Cd2Al2O5 (#160)
functional: PBEsol
mean electron mass: 0.21 electron masses

WCo7 (Fm-3m)
functional: HSE06
net moment: 1.58 μB per atom

FeSi-type chromium monosilicide, +1.5% biaxial strain in the (111) plane
functional: BEEF-vdW
energy relative to the unstrained cell: 6.648 meV/atom
mean in-plane stress, positive in tension: 5.775 GPa

Ga2AlN2P (P63mc), -1.5% uniaxial strain along [1-100]
functional: r2SCAN+rVV10
mean transverse strain: 0.379 %

KNaAl2Ge2 (#99), at 6 GPa
functional: PET-OMAD-S (machine-learned potential)
remark: without LO-TO splitting
top optical phonon: 352 cm⁻¹

pyrite-type MnTe2 (Pa-3)
functional: SCAN+rVV10
net moment: 1.64 μB per atom

YIn3N4 (#221)
functional: PET-OMAD-S (machine-learned potential)
volume: 13.1 Å³ per atom

AgGaSTe (#46), at 4.5 GPa
functional: PBEsol
remark: doubtful: the gap is so narrow that the bands may be inverted
hole mass (harmonic mean over directions): 0.594 m_e

GeSi3C3Sn (P3m1), -1% uniaxial strain along [0001]
functional: HSE06
computed band gap: 0.00 eV

LiH3O2 (#12), +1.5% biaxial strain in the (001) plane, other dimensions held
functional: r2SCAN+D3(BJ)
mean electron mass: 0.55 electron masses

Mg2Zr2PdPtIn2 (#115)
functional: SevenNet-l3i5 (machine-learned potential)
energy of formation: -0.48 eV per atom

Na2Al2As3 (#14), +2.4% biaxial strain in the (010) plane
functional: LDA
computed smallest direct gap: 1.146 eV

montroydite (HgO) (Pnma), +1.5% uniaxial strain along [100], other dimensions held
functional: r2SCAN+D3(BJ)
mean distance to the nearest neighbour: 2.058 Å
shortest distance from O to its first shell of neighbours: 2.058 Å
longest distance from O to its first shell of neighbours: 2.064 Å

Nb5Mo3 (#123)
functional: r2SCAN+rVV10
density of states within about 0.4 eV of the Fermi level: 0.837 states/eV per atom

C10H8As3O6Nb (C2)
functional: HSE06+D3
computed band gap: 2.78 eV

TaPd (#129), -2% uniaxial strain along [100]
functional: EAM (force field)
energy relative to the unstrained cell: 1.076 meV/atom
uniaxial stress, positive in tension: -0.989 GPa

MnPt2Zn (R-3m)
functional: PBEsol
density of states within about 0.4 eV of the Fermi level: 0.497 states/eV per atom
largest spin moment on one atom: 3.698 μB

BaMg2Cu3 (#123)
functional: PBEsol
density of states within about 0.2 eV of the Fermi level: 0.485 states/eV per atom
shear modulus (Hill average): 24.97 GPa
Young's modulus (Hill average): 64.48 GPa
elastic constant C11: 65.24 GPa
elastic constant C12: 39.46 GPa
elastic constant C13: 38.87 GPa

Au5Zn3 (#123), at 5 GPa
functional: HSE06
volume: 15.7 Å³ per atom

YVO4 (I41/amd), -1% biaxial strain in the (100) plane
functional: HSE06
computed band gap: 4.60 eV
expt.: unstrained YVO4 (zircon, I41/amd): band gap 3.8 eV (single crystal, optical absorption and reflectance)

Ni6Cu2Zn (Fmmm)
functional: PBEsol
net moment: 0.22 μB per atom

SrPdBr6 (#148)
functional: PBEsol
volume: 29.3 Å³ per atom

SnGe2S4Te2 (Cm), on the lattice of Ti2SnS4Te2
functional: MS-PBEl
computed band gap: 0.00 eV

Rb2AgBiBr6 (#225), +1% uniaxial strain along [111]
functional: PET-OMat-S (machine-learned potential)
volume: 37.3 Å³ per atom

SnPb2STe2 (#12)
functional: HSE06
remark: doubtful: it includes the strain energy of another functional's geometry
energy of formation: -0.39 eV per atom

NaH2I (#11)
functional: rev-vdW-DF2
energy of formation: -0.74 eV per atom

NbWMoTe6 (#156)
functional: LDA
density of states within about 0.2 eV of the Fermi level: 0.369 states/eV per atom

Sr3ZrTi2O9 (#164)
functional: rigid-ion Morse (force field)
lowest optical phonon at the zone centre (negative if imaginary): 109.1 cm⁻¹

In5GaN3As3 (#156), at 5 GPa
functional: SCAN
density of states within about 0.4 eV of the Fermi level: 0.273 states/eV per atom

Ni7Au2 (#162)
functional: EAM (force field)
remark: without LO-TO splitting
top optical phonon: 257 cm⁻¹

MnCoN2 (I-42d)
functional: PBEsol
density of states within about 0.2 eV of the Fermi level: 0.700 states/eV per atom

TaAu2Pd (#59), on the lattice of TaPt2Pd
functional: r²SCAN
mean distance to the nearest neighbour: 2.727 Å
mean distance from the Au site to its 12 nearest neighbours: 2.804 Å